Calculated properties

r2SCAN meta-GGA run on cubic Mg1 N1 Zr3 (Pm-3m, No. 221), neutral vacant nitrogen site (Va_N), 35-atom host supercell finished: near-Fermi-level density of states (DOS, window half-width ≈ 0.4 eV) = 0.611 states/eV per atom
r2SCAN+rVV10 run on NbS3-I, substitutional silicon impurity at the sulfur site (Si_S) (site 4 of 6), substituted fraction x = 1/24 finished: a = 5.000 Å, unit cell dimension b = 6.707 Å, cell parameter along the c axis = 9.218 Å, average nearest-neighbor distance at the 4-coordinate dopant site = 2.677 Å, change in average atomic volume = -0.222 %
vdW-DF-C09 run on hexagonal Ir1 V3 Zr2 (P63/mmc, No. 194) finished: near-Fermi-level density of states (DOS, window half-width ≈ 0.4 eV) = 1.061 states/eV per atom
PET-OMat-S (machine-learned potential) run on trigonal C4 Nb1 Si2 W1 (P3m1, No. 156) (remark: without LO-TO splitting) finished: top zone-centre optical mode = 772 cm^-1
DFT (PBEsol) run on orthorhombic Si4 Ti3 W2 Zr1 (Amm2, No. 38) finished: longitudinal wave velocity of the polycrystalline aggregate = 6.694 km/s, polycrystalline shear wave velocity = 3.954 km/s, Debye characteristic temperature from elastic data = 528.4 K
r2SCAN+SOC run on cubic Fe2 Si1 Ti1 (110) surface (Fm-3m, No. 225), 4.0-Å-thick slab (remark: doubtful) finished: calculated band-gap energy = 0.00 eV [measured: Fe2 Si1 Ti1 (full Heusler L2_1, Fm-3m): band gap 0.4 eV (film, 300 K, optical absorption)]
HSE06 hybrid DFT run on trigonal Cd2 S1 Te1 (P3m1, No. 156) finished: calculated largest gap near E_F = 0.864 eV, calculated E_LUMO − E_HOMO = 0.864 eV
HSE06 hybrid DFT run on chalcopyrite AgGaSe2, substitutional rhenium impurity at the gallium site (Re_Ga), substituted fraction x = 1/8 (remark: doubtful: it includes the strain energy of another functional's geometry) finished: ΔE_sub = 3.63 eV
DFT (PBEsol) run on PuRu (Pm-3m), (110) surface, 9.4 Å film (remark: doubtful) finished: work function φ = 3.09 eV
DFT (PBEsol) run on tetragonal Nb5 Pd2 (100) surface (I4/mmm, No. 139), 4.9-Å-thick slab finished: near-Fermi-level density of states (DOS, window half-width ≈ 0.2 eV) = 0.835 states/eV per atom
TM run on tetragonal Co1 Ga2 (I4/mmm, No. 139) (remark: doubtful: it includes the strain energy of another functional's geometry) finished: E_f = -0.22 eV/atom
Stillinger-Weber (force field) run on Zn2SeS (R3m) finished: average volume per atom = 21.4 Å³ per atom
mBEEF run on rhombohedral Au4 Mg2 Sc1 Sr1 (R-3m, No. 166), neutral vacant strontium site (Va_Sr), 32-atom host supercell finished: near-Fermi-level density of states (DOS, window half-width ≈ 0.4 eV) = 0.530 states/eV per atom
r2SCAN meta-GGA run on orthorhombic Bi3 Mg8 Pt2 (110) surface (Cmmm, No. 65), 15.3-Å-thick slab finished: work function φ = 3.43 eV
r2SCAN+rVV10 run on hexagonal Mo1 Te2 (P-6m2, No. 187), 2D form, 4-layer finished: IP = 5.02 eV [measured: Mo1 Te2 (P63/mmc): ionisation energy 4.9 eV ((0001) face, photoemission)]
HSE06 hybrid DFT run on Ti6CrMnIr4 (Amm2) finished: near-Fermi-level density of states (DOS, window half-width ≈ 0.4 eV) = 0.269 states/eV per atom